First-principles data

Experimentally, GeSe (Pnma) has a bulk modulus of 37.9 GPa. According to r²SCAN+rVV10, Reuss's bound at 300 K, rhombohedral GeSe [R3m] has a bulk modulus in the Reuss approximation at T = 300 K from the r2SCAN meta-GGA of 32.3 GPa.
At the PBEsol, with HSE06's band energies level, CaMg2Sb2 [P-3m1] shows a hole transport relaxation time τh of 38 fs, a mobility of holes in the c direction for tetragonal, trigonal or hexagonal symmetry of 340 cm2/V·s, a hole mobility along the highest-mobility axis (full matrix elements) of 340 cm2/V·s, an abs(S) at nh = 10¹⁸ cm⁻³ (same model) of 330 μV/K, a density of states effective mass m*d of holes from HSE06 bands of 0.32 m_0 and an electron mobility perpendicular to the c axis in a tetragonal, trigonal or hexagonal crystal of 180 cm2/V·s.
According to r2SCAN, Al₉Cu₄Sc₁₁ [Cmmm, orthorhombic] has a V/N of 18 Å3/atom.
At the r2SCAN level, the (201̄) surface plane of Ga₂Au₄Na [P2₁/c, monoclinic] shows a surface energy σ of 0.7 J m⁻².